DFT results

DFT-LDA gives Ti3CN2 (space group P-3m1) (remark: doubtful: it includes the strain energy of another functional's geometry) an E_form of -1.8 eV/atom.
DFT-LDA gives Ag2Sb2Te3Se (space group I4/mmm) (remark: doubtful: it includes the strain energy of another functional's geometry) an E_form of 0.0 eV/atom.
Experimentally, AlPt (P213) has a formation enthalpy of -199.9 kJ/mol (quoted from the de Boer and Pretorius compilations). PET-OMAD-S (machine-learned potential) gives B20 AlPt (space group P213) an E_form of -1.0 eV/atom.
DFT (r2SCAN) predicts that Zn3CdTeSe2S (space group Cm) has an E_form of -0.7 eV/atom.
PET-OMAD-S (machine-learned potential) gives defect chalcopyrite cadmium gallium sulfide an E_form of -0.7 eV/atom.
DFT (r2SCAN) predicts that GeSiO4 (space group P21/c) (remark: doubtful: it includes the strain energy of another functional's geometry) has an E_form of -2.4 eV/atom.
DFT (r2SCAN) predicts that YSc2N3 (space group Cmcm) has an E_form of -2.0 eV/atom.
SevenNet-l3i5 (machine-learned potential) gives Ga3Al2P2As3 (space group R3m) an E_form of -0.5 eV/atom.
r2SCAN+rVV10 gives Sc3AlInN5 (space group Imm2) (remark: doubtful: it includes the strain energy of another functional's geometry) an E_form of -1.6 eV/atom.
rSCAN gives NaLiTa2O6 (space group R3) (remark: doubtful: it includes the strain energy of another functional's geometry) an E_form of -2.9 eV/atom.
In the lab, TiN (Fm-3m) shows a formation enthalpy of -336.6 kJ/mol (face-centred cubic, 298 K). PW91 gives titanium mononitride (TiN) (remark: doubtful: it includes the strain energy of another functional's geometry) an E_form of -1.8 eV/atom.
SevenNet-0 (machine-learned potential) predicts that Mg2HfSnO6 (space group R3) has an E_form of -2.7 eV/atom.
DFT (PBEsol) predicts that Ni2CuSn (space group Ama2) has an E_form of -0.1 eV/atom.
DFT-LDA gives VCoCu (space group I4mm) (remark: doubtful: it includes the strain energy of another functional's geometry) an E_form of 0.0 eV/atom.
SevenNet-l3i5 (machine-learned potential) gives Mg2ZnSi2GeP6 (space group Cm) an E_form of -0.2 eV/atom.
PBE+D3(BJ) predicts that BiSbTe3 (space group P2/m) has an E_form of -0.2 eV/atom.
MACE-MPA-0 (machine-learned potential) gives a sheet of Pb4S3O an E_form of -0.5 eV/atom.
DFT (r2SCAN) predicts that Sr3SnHf2O9 (space group Cmmm) (remark: doubtful: it includes the strain energy of another functional's geometry) has an E_form of -3.3 eV/atom.
Experimentally, Ti2N (P42/mnm) has a formation enthalpy of -397.4 kJ/mol (handbook value quoted as experimental). BLYP gives δ′-dititanium nitride (remark: doubtful: it includes the strain energy of another functional's geometry) an E_form of -1.2 eV/atom.
r2SCAN+D3(BJ) predicts that K4SbP2 (space group Cmcm) (remark: doubtful: it includes the strain energy of another functional's geometry) has an E_form of -0.5 eV/atom.
SevenNet-l3i5 (machine-learned potential) gives TaVN2 (space group Imm2) an E_form of -1.1 eV/atom.
When SrSi2 (I41/amd) is measured, the formation enthalpy is -120.9 kJ/mol, or -0.4177 eV/atom (298 K, Knudsen effusion mass spectrometry and weight loss). DFT (PBE) gives tetragonal strontium disilicide an E_form of -0.4 eV/atom.
DFT (PBEsol) predicts that SnGeTi2O8 (space group Pmmm) has an E_form of -2.4 eV/atom.
optB88-vdW gives TiTaAl4 (space group Amm2) (remark: doubtful: it includes the strain energy of another functional's geometry) an E_form of -0.3 eV/atom.